{"compound": "InN", "method": "PBEsol", "volume [Å3/atom]": 15.5, "observed": "volume 15.39 Å³/atom (diffraction)"}
{"compound": "PdNiGe2", "space_group": "P21/m", "method": "LDA", "volume [Å3/atom]": 14.2}
{"compound": "Ti", "space_group": "P6/mmm", "system": "+1.6% biaxial strain in the (11-20) plane", "method": "LDA", "volume [Å3/atom]": 16.2, "observed": "unstrained Ti (P63/mmc): volume 17.66 Å³/atom (diffraction)"}
{"compound": "CdIn2Se4", "space_group": "I-42m", "system": "+2.4% biaxial strain in the (001) plane", "method": "MACE-MPA-0 (machine-learned potential)", "volume [Å3/atom]": 31.2}
{"compound": "stishovite (SiO2)", "space_group": "P42/mnm", "system": "at 9 GPa", "method": "SevenNet-l3i5+D3(BJ) (machine-learned potential)", "volume [Å3/atom]": 7.7, "observed": "SiO2 (P42/mnm) at ambient pressure: volume 7.77 Å³/atom (diffraction)"}
{"compound": "In2GaSb3", "space_group": "I-4m2", "method": "PBEsol+D3", "volume [Å3/atom]": 32.5}
{"compound": "HfO2", "space_group": "Pca21", "method": "MACE-MPA-0 (machine-learned potential)", "volume [Å3/atom]": 11.2, "observed": "HfO2 (P21/c): volume 11.53 Å³/atom (diffraction)"}
{"compound": "W2GeSi3", "space_group": "Cm", "system": "+2% uniaxial strain along [001]", "method": "PBEsol", "volume [Å3/atom]": 13.9}
{"compound": "L11 PtPd", "system": "-2% biaxial strain in the (0001) plane", "method": "PET-OMat-S (machine-learned potential)", "volume [Å3/atom]": 15.1}
{"compound": "Au2P3", "space_group": "C2/m", "system": "-1.6% uniaxial strain along [010]", "method": "PBEsol", "volume [Å3/atom]": 18.7, "observed": "unstrained Au2P3 (C2/m): volume 18.77 Å³/atom (diffraction)"}
{"compound": "antiperovskite ZnCNi3", "method": "SCAN", "volume [Å3/atom]": 10.3}
{"compound": "BiRuFe2O6", "space_group": "R3", "method": "PET-OMat-S (machine-learned potential)", "volume [Å3/atom]": 12.0}
{"compound": "TaNO", "space_group": "C2/m", "system": "-1.6% uniaxial strain along [001]", "method": "PBEsol", "volume [Å3/atom]": 13.3, "observed": "unstrained TaNO (C2/m): volume 13.51 Å³/atom (diffraction)"}
{"compound": "NaAu3S2", "space_group": "Fd-3m", "method": "MACE-MPA-0 (machine-learned potential)", "volume [Å3/atom]": 20.9}
{"compound": "rutile SnO2", "space_group": "P42/mnm", "system": "-1.2% biaxial strain in the (110) plane", "method": "LAK", "volume [Å3/atom]": 12.0, "observed": "unstrained SnO2 (P42/mnm): volume 11.92 Å³/atom (diffraction)"}
{"compound": "graphite (C)", "space_group": "P63/mmc", "method": "LDA", "volume [Å3/atom]": 8.5, "observed": "volume 8.82 Å³/atom (diffraction)"}
{"compound": "ScMn4Ga4Al4", "space_group": "I4/mmm", "method": "PBE", "volume [Å3/atom]": 14.9}
{"compound": "NbMoN2", "space_group": "P-3m1", "system": "-2.4% biaxial strain in the (10-10) plane", "method": "PBE", "volume [Å3/atom]": 10.2}
{"compound": "ScBN2", "space_group": "P-3m1", "method": "rVV10", "volume [Å3/atom]": 10.2}
{"compound": "Ta2WCN2", "space_group": "Amm2", "system": "+1.6% biaxial strain in the (100) plane", "method": "PBEsol", "volume [Å3/atom]": 10.9}
{"compound": "Au2Bi", "space_group": "P63/mmc", "system": "at 1 GPa", "method": "r2SCAN", "volume [Å3/atom]": 21.7, "observed": "Au2Bi (Fd-3m) at ambient pressure: volume 20.87 Å³/atom (diffraction)"}
{"compound": "Ni3Sn3In", "space_group": "Cm", "method": "SevenNet-0 (machine-learned potential)", "volume [Å3/atom]": 18.3}
{"compound": "AgZr2", "space_group": "Fmmm", "method": "PET-MAD-S 1.6 (machine-learned potential)", "volume [Å3/atom]": 21.4, "observed": "AgZr2 (I4/mmm): volume 21.08 Å³/atom (diffraction)"}
{"compound": "AlTaO4", "space_group": "P-4m2", "system": "at 4.5 GPa", "method": "PET-OMat-S (machine-learned potential)", "volume [Å3/atom]": 9.9, "observed": "AlTaO4 (C2/m) at ambient pressure: volume 11.73 Å³/atom (diffraction)"}